DFT results

DFT-PBE predicts that Hg3S2Se (space group R3, #146) has a calculated E_gap of 0.00 eV.
DFT (r2SCAN) predicts that Ta3CN2 (space group C2/m) (+1% uniaxial strain along [100]) has a distance from tantalum to the furthest atom in its first coordination sphere of 2.404 Å and an average transverse strain of -0.262 %.
DFT-PBEsol predicts that ruthenium vanadium niobium oxide (RuV2NbO8) (space group Cm, #8) (under uniaxial strain of +2.25% in the [001] direction) has a cell volume per atom of 12.1 Å³/atom.
DFT-PBEsol gives Ge2SiN4 (space group P21/m, #11) (under uniaxial strain of +2% in the [100] direction, other dimensions fixed) a mean nearest-neighbour (NN) spacing of 1.793 Å, a shortest Si nearest-neighbour distance of 1.744 Å and a distance from silicon to the furthest atom in its first coordination sphere of 1.778 Å.
DFT-PBEsol gives intermetallic MgPt4Sn (space group F-43m, #216) an average DOS within approximately ±0.2 eV of the Fermi level of 0.690 states/eV per atom.
DFT-PBE gives Nb8Al2C3N3 (space group P-3m1, #164) (under uniaxial strain of +1.5% in the [0001] direction) a unit-cell parameter a of 3.107 Å, a c-axis lattice parameter of 24.73 Å, a theoretical density of 7.027 g/cc, a mean nearest-neighbour (NN) spacing of 2.274 Å, a shortest Nb nearest-neighbour distance of 2.146 Å and a distance from niobium to the furthest atom in its first coordination sphere of 2.272 Å.
Experimentally, Fe0.5Ni0.5 (alloy, Fm-3m) has a saturation moment per atom of 1.65 μB (magnetisation). DFT (r2SCAN) predicts that intermetallic NiFe (space group P4mm, #99) has a total magnetic moment per atom of 1.73 Bohr magnetons per atom.
GFN1-xTB (tight binding) predicts that InGa2P2As (space group P3m1, #156) has an elastic stiffness c44 of 26.34 GPa, a Poisson's ratio (Voigt–Reuss–Hill average) of 0.305, a Vickers hardness H_V from an empirical formula of 4.471 GPa, a longitudinal acoustic velocity (polycrystalline average) of 4.814 km/s, a transverse elastic wave velocity in the polycrystal of 2.549 km/s and a θ_D^el of 295.1 K.
WC predicts that intermetallic PdAg3 (space group P-6m2, #187) has an average DOS within approximately ±0.2 eV of the Fermi level of 0.361 states/eV per atom and an average electron speed at the Fermi level of 8.714 10⁵ m/s.
TPSS predicts that PtWSe2Te2 (space group Pm, #6) has an average DOS within approximately ±0.2 eV of the Fermi level of 0.373 states/eV per atom.
DFT-PBE predicts that In5P3As2 (space group I-4m2, #119) has a unit-cell parameter a of 4.281 Å, a c-axis lattice parameter of 30.20 Å, a theoretical density of 4.902 g/cc and a mean nearest-neighbour (NN) spacing of 2.608 Å.
In experiments on unstrained HfN (Fm-3m), the band gap is 0 eV (a metal, no gap). DFT (LDA) predicts that hafnium nitride (HfN) (space group Fm-3m, #225) (at the lattice parameters of InN) has a calculated E_gap of 0.00 eV.
rigid-ion Morse (force field) predicts that magnesium zinc oxide (MgZn4O5) (space group I-4m2, #119) (-4.5% biaxial strain parallel to (100)) has a cell volume per atom of 11.3 Å³/atom.
HSE06@PBE gives CdGeSi2O7 (space group C2, #5) (at the lattice parameters of CdSnSi2O7) a calculated E_gap of 3.88 eV.
PBE+U predicts that copper zinc titanium oxide (CuZnTi2O6) (space group R3, #146) has a spin polarization P close to the Fermi level of -100 %.
DFT-PBE gives intermetallic TaW2 (space group Fmmm, #69) a cell volume per atom of 16.7 Å³/atom.
MACE-MPA-0 (machine-learned potential) gives intermetallic YZnNi4 (space group Cmmm, #65) an isotropic shear modulus μ (Hill approximation) of 62.29 GPa, an E_VRH of 161.1 GPa, a Poisson's ratio (Voigt–Reuss–Hill average) of 0.293, a longitudinal acoustic velocity (polycrystalline average) of 5.284 km/s, a transverse elastic wave velocity in the polycrystal of 2.860 km/s and a θ_D^el of 393.0 K.
MACE-MPA-0 (machine-learned potential) gives Ge2ZrTiO6 (space group P4mm) a formation energy of -2.33 eV per atom.
rigid-ion Morse (force field) gives barium titanium tin oxide (Ba2TiSnO6) (space group P4/mmm, #123) (under uniaxial strain of +1% in the [001] direction) a cell volume per atom of 13.5 Å³/atom.
In experiments on unstrained SiC (3C, F-43m), the band gap is 2.2 eV (298 K). GW (G₀W₀@PBE) gives 3C-SiC (space group F-43m) (+0.5% biaxial strain in the (111) plane) a calculated E_gap of 2.09 eV.
PBE+D3(BJ) gives Ga2TeSe (space group P-6m2, #187) (under an applied pressure of 4 GPa) (remark: without LO-TO splitting) a highest Γ-point phonon frequency of 313 cm-1.
DFT (LDA) predicts that LuTaO4 (space group Pc) has a lowest ω_opt(Γ) (< 0 if imaginary) of 91.48 cm-1.
Experiment gives unstrained MgO (Fm-3m) a band gap of 7.8 eV. GW (G₀W₀@PBE) gives magnesium oxide (MgO) (space group Fm-3m, #225) (+1.2% biaxial strain parallel to (111)) a calculated E_gap of 6.58 eV.
DFT (LDA) predicts that zinc mercury telluride (ZnHgTe2) (space group P-4m2, #115) (+1.5% biaxial strain parallel to (001)) has a calculated E_gap of 0.19 eV.
optB88-vdW gives InGa3SeS3 (space group P3m1) (+1.6% biaxial strain in the (0001) plane) a calculated E_gap of 0.48 eV.
MACE-MPA-0 (machine-learned potential) gives NbWAl6 (space group Cmmm) a cell volume per atom of 14.9 Å³/atom.
DFT (LDA) predicts that Al2CS (space group R3m, #160) has a lowest ω_opt(Γ) (< 0 if imaginary) of 144.8 cm-1.
MS2 gives GeSi3O8 (space group C2, #5) (-2.4% biaxial strain parallel to (100)) a calculated direct gap E_g,dir of 5.219 eV.
DFT-PBEsol gives intermetallic Cu2AuAg (space group Pmm2, #25) (+0.5% biaxial strain parallel to (001)) (remark: doubtful) an average DOS within approximately ±0.2 eV of the Fermi level of 0.287 states/eV per atom.
Measurements on TiC (Fm-3m) find a volume of 10.13 Å³/atom (diffraction). DFT-PBEsol gives titanium carbide (TiC) (space group P63/mmc, #194) a cell volume per atom of 10.5 Å³/atom.
PBE+D3(BJ) gives InB5P6 (space group P-62m, #189) a formation energy of 0.23 eV per atom.
MACE-MPA-0 (machine-learned potential) gives Ba2ZrPbO6 (space group P4/mmm) a bulk modulus B of 124 GPa.